* PtIrSr₂ (space group R3m): r2SCAN density 6.840 g/cm3, average nearest-neighbor distance ⟨dNN⟩ 2.866 angstrom, a 4.407 angstrom, unit-cell edge length c 24.36 angstrom, mean distance between the platinum site and the 3 closest atoms 2.545 angstrom
* CuCoO₄ (space group Cmmm): r2SCAN density 5.630 g/cm3, average nearest-neighbor distance ⟨dNN⟩ 1.834 angstrom, a 6.084 angstrom, lattice parameter b 6.270 angstrom, unit-cell edge length c 2.883 angstrom, mean distance between the cobalt site and the 6 closest atoms 1.835 angstrom
* K₂GeF₆ (space group Fm3̄m): r2SCAN density 3.267 g/cm3, average nearest-neighbor distance ⟨dNN⟩ 2.048 angstrom, a 8.135 angstrom, F-site bond distance averaged over the first neighbor shell 1.809 angstrom [experiment: density = 3.01 g/cm³ (cubic), a = 8.357 Å (cubic)]
* HfGe2Si3N8 (space group Cc): r2SCAN density 5.109 g/cm3, average nearest-neighbor distance ⟨dNN⟩ 1.769 angstrom, a 8.050 angstrom, lattice parameter b 14.19 angstrom, unit-cell edge length c 5.921 angstrom, conventional unit cell angle β 91.42 deg
* TaPd12 (space group Im-3): PBEsol density 12.21 g/cm3, average nearest-neighbor distance ⟨dNN⟩ 2.648 angstrom, a 7.348 angstrom, mean distance between the tantalum site and the 12 closest atoms 2.648 angstrom
* RbGeCl3 (space group Cmcm): HSE06 density 3.096 g/cm3, average nearest-neighbor distance ⟨dNN⟩ 2.813 angstrom, a 4.034 angstrom, lattice parameter b 13.74 angstrom, unit-cell edge length c 10.23 angstrom, minimum distance from Rb to any other atom 3.320 angstrom
* SbGa3Se6 (space group P21/m): r2SCAN+D3(BJ) density 5.349 g/cm3, average nearest-neighbor distance ⟨dNN⟩ 2.470 angstrom, a 10.93 angstrom, lattice parameter b 3.821 angstrom, unit-cell edge length c 12.61 angstrom, conventional unit cell angle β 108.3 deg
* RuPdCo₆ (space group Pmm2): PBEsol density 10.20 g/cm3, average nearest-neighbor distance ⟨dNN⟩ 2.444 angstrom, a 2.539 angstrom, lattice parameter b 8.057 angstrom, unit-cell edge length c 4.468 angstrom, mean distance between the ruthenium site and the 12 closest atoms 2.564 angstrom
* CsCl-type NiMn: PBEsol (remark: doubtful: the cell's symmetry or starting geometry may have kept it from a lower structure) density 8.211 g/cm3, average nearest-neighbor distance ⟨dNN⟩ 2.462 angstrom, a 2.843 angstrom, mean distance between the nickel site and the 12 closest atoms 2.589 angstrom [experiment: a = 2.98 Å (diffraction)]
* Pb₂MgSeTe₂ (space group Immm): PBEsol density 7.244 g/cm3, average nearest-neighbor distance ⟨dNN⟩ 2.955 angstrom, a 4.308 angstrom, lattice parameter b 6.311 angstrom, unit-cell edge length c 13.03 angstrom, mean distance between the lead site and the 6 closest atoms 3.139 angstrom
* ZnBiSbO (space group P4/nmm): r2SCAN density 8.348 g/cm3, average nearest-neighbor distance ⟨dNN⟩ 2.541 angstrom, a 4.083 angstrom, unit-cell edge length c 9.833 angstrom, mean distance between the bismuth site and the 4 closest atoms 2.368 angstrom
* Pb₃Sn₂Si₃ (space group Amm2): r2SCAN density 6.270 g/cm3, average nearest-neighbor distance ⟨dNN⟩ 2.681 angstrom, a 4.377 angstrom, lattice parameter b 8.950 angstrom, unit-cell edge length c 12.76 angstrom, mean distance between the lead site and the 4 closest atoms 2.805 angstrom
* RuGe (space group Pnma): r2SCAN density 9.795 g/cm3, average nearest-neighbor distance ⟨dNN⟩ 2.495 angstrom, a 5.929 angstrom, lattice parameter b 3.074 angstrom, unit-cell edge length c 6.463 angstrom, minimum distance from Ru to any other atom 2.495 angstrom
* AgMg₂Cl₅ (space group Cmcm): HSE06 density 2.964 g/cm3, average nearest-neighbor distance ⟨dNN⟩ 2.480 angstrom, a 4.843 angstrom, lattice parameter b 12.34 angstrom, unit-cell edge length c 12.52 angstrom, Cl-site bond distance averaged over the first neighbor shell 2.511 angstrom
* MoReS₂Se₂ (space group R3m): r2SCAN+D3(BJ) density 7.336 g/cm3, average nearest-neighbor distance ⟨dNN⟩ 2.436 angstrom, a 3.260 angstrom, unit-cell edge length c 37.20 angstrom, mean distance between the rhenium site and the 6 closest atoms 2.446 angstrom
* Ti6TaAl5 (space group Cmmm): r2SCAN density 5.130 g/cm3, average nearest-neighbor distance ⟨dNN⟩ 2.713 angstrom, a 4.510 angstrom, lattice parameter b 13.61 angstrom, unit-cell edge length c 6.362 angstrom, mean distance between the tantalum site and the 14 closest atoms 2.923 angstrom
* CdAg₂SiSe₂Te₂ (space group Pm): HSE06 density 5.570 g/cm3, average nearest-neighbor distance ⟨dNN⟩ 2.498 angstrom, a 7.512 angstrom, lattice parameter b 8.588 angstrom, unit-cell edge length c 7.615 angstrom, conventional unit cell angle β 111.0 deg
* RuAl5 (space group P-3m1): r2SCAN density 4.256 g/cm3, average nearest-neighbor distance ⟨dNN⟩ 2.682 angstrom, a 2.850 angstrom, unit-cell edge length c 13.09 angstrom, mean distance between the ruthenium site and the 6 closest atoms 2.539 angstrom
* HfWSiGe (space group P21/m): r2SCAN density 11.90 g/cm3, average nearest-neighbor distance ⟨dNN⟩ 2.578 angstrom, a 4.973 angstrom, lattice parameter b 4.150 angstrom, unit-cell edge length c 6.604 angstrom, conventional unit cell angle β 108.5 deg
* Mo6Al2C (space group I4/mmm): PBEsol density 8.223 g/cm3, average nearest-neighbor distance ⟨dNN⟩ 2.225 angstrom, a 6.049 angstrom, unit-cell edge length c 7.082 angstrom, Mo-site bond distance averaged over the first neighbor shell 2.072 angstrom
* MgAgCu₄Co₂ (space group Pmm2): PBEsol density 8.347 g/cm3, average nearest-neighbor distance ⟨dNN⟩ 2.519 angstrom, a 2.629 angstrom, lattice parameter b 3.536 angstrom, unit-cell edge length c 10.79 angstrom, mean distance between the magnesium site and the 12 closest atoms 2.658 angstrom
* BaMgYTaO6 (space group F-43m): HSE06 density 6.935 g/cm3, average nearest-neighbor distance ⟨dNN⟩ 2.140 angstrom, a 7.965 angstrom, mean distance between the yttrium site and the 12 closest atoms 2.816 angstrom
* TiCrMo₂N₄ (space group P3̄m1): r2SCAN density 7.641 g/cm3, average nearest-neighbor distance ⟨dNN⟩ 2.116 angstrom, a 2.835 angstrom, unit-cell edge length c 10.86 angstrom, mean distance between the titanium site and the 6 closest atoms 2.158 angstrom
* 4H-SiC (space group P63mc), started as P63mc (form 2): r2SCAN density 3.222 g/cm3, average nearest-neighbor distance ⟨dNN⟩ 1.884 angstrom, a 3.078 angstrom, unit-cell edge length c 10.08 angstrom, minimum distance from Si to any other atom 1.883 angstrom [experiment: density = 3.2 g/cm³ (4H), a = 3.073, c = 10.05 Å (4H)]
* Al₅Cr (space group P6̄2m): PBEsol density 3.532 g/cm3, average nearest-neighbor distance ⟨dNN⟩ 2.669 angstrom, a 4.740 angstrom, unit-cell edge length c 4.516 angstrom, mean distance between the chromium site and the 12 closest atoms 2.726 angstrom
* Ni₆MnFe₅ (space group Immm): PBEsol density 8.795 g/cm3, average nearest-neighbor distance ⟨dNN⟩ 2.463 angstrom, a 3.492 angstrom, lattice parameter b 7.074 angstrom, unit-cell edge length c 10.49 angstrom, mean distance between the manganese site and the 12 closest atoms 2.490 angstrom
* Hf₃C₂ (space group P4/mbm): r2SCAN density 13.68 g/cm3, average nearest-neighbor distance ⟨dNN⟩ 2.361 angstrom, a 6.420 angstrom, unit-cell edge length c 3.296 angstrom, C-site bond distance averaged over the first neighbor shell 2.346 angstrom
* Fe₂Au₂Sr₃O₅Se₂ (space group I4/mmm): PBEsol density 7.810 g/cm3, average nearest-neighbor distance ⟨dNN⟩ 2.320 angstrom, a 3.933 angstrom, unit-cell edge length c 27.67 angstrom, mean distance between the gold site and the 8 closest atoms 2.786 angstrom
* In₈AuAg (space group C222): r2SCAN density 8.101 g/cm3, average nearest-neighbor distance ⟨dNN⟩ 2.862 angstrom, a 6.451 angstrom, lattice parameter b 12.04 angstrom, unit-cell edge length c 6.454 angstrom, mean distance between the indium site and the 4 closest atoms 2.980 angstrom
* SnAlF5 (space group Immm): r2SCAN density 3.856 g/cm3, average nearest-neighbor distance ⟨dNN⟩ 1.876 angstrom, a 3.722 angstrom, lattice parameter b 6.818 angstrom, unit-cell edge length c 8.170 angstrom, mean distance between the tin site and the 2 closest atoms 2.313 angstrom
* C18H16N2S4 (space group P-1): HSE06+D3 density 1.419 g/cm3, average nearest-neighbor distance ⟨dNN⟩ 1.175 angstrom, a 6.390 angstrom, lattice parameter b 8.543 angstrom, unit-cell edge length c 9.122 angstrom, S-site bond distance averaged over the first neighbor shell 1.681 angstrom
* AgPt₂Ni₃ (space group Cm): PBEsol density 14.16 g/cm3, average nearest-neighbor distance ⟨dNN⟩ 2.544 angstrom, a 13.55 angstrom, lattice parameter b 2.687 angstrom, unit-cell edge length c 4.609 angstrom, conventional unit cell angle β 109.6 deg